Simulation summary

- As₄Bi₄GaIn₇ [Pm], +1% [010] uniaxial strain: PET-OMAD-S (machine-learned potential) atomic volume 32 A^3/atom
- Ti2MnIr2NiAl2 [P-4m2]: PET-OMat-S (machine-learned potential) atomic volume 14 A^3/atom
- Mg2Ge2P3As [Pm], -2% uniaxial strain along [001]: SevenNet-0 (machine-learned potential) atomic volume 23 A^3/atom
- Co3Si [Pm-3m], no spin: optB86b-vdW atomic volume 10 A^3/atom
- AsCCl [I4mm], under 1.5 GPa: HSE06+D3 atomic volume 29 A^3/atom
- fcc Ir [Fm-3m], +3% biaxial strain in the (110) plane: rMS-RPBEl atomic volume 15 A^3/atom; vs expt.: unstrained Ir (Fm-3m): volume = 14.15 Å³/atom (diffraction)
- intermetallic Ta₂Nb₃Hg [Cmmm]: OFR2 atomic volume 18 A^3/atom
- KZnCoH6 [P312]: HSEsol atomic volume 10 A^3/atom
- HfNi6Al [Amm2]: DFT-PBEsol atomic volume 12 A^3/atom
- Sb9Se4S2 [P-1]: DFT (r2SCAN) atomic volume 29 A^3/atom
- CoTi₂VO₆ (cobalt titanium vanadium oxide) [R3]: PBE+U atomic volume 11 A^3/atom
- S₃SeTe₂Zn₆ [Cm]: PET-OMat-S (machine-learned potential) atomic volume 24 A^3/atom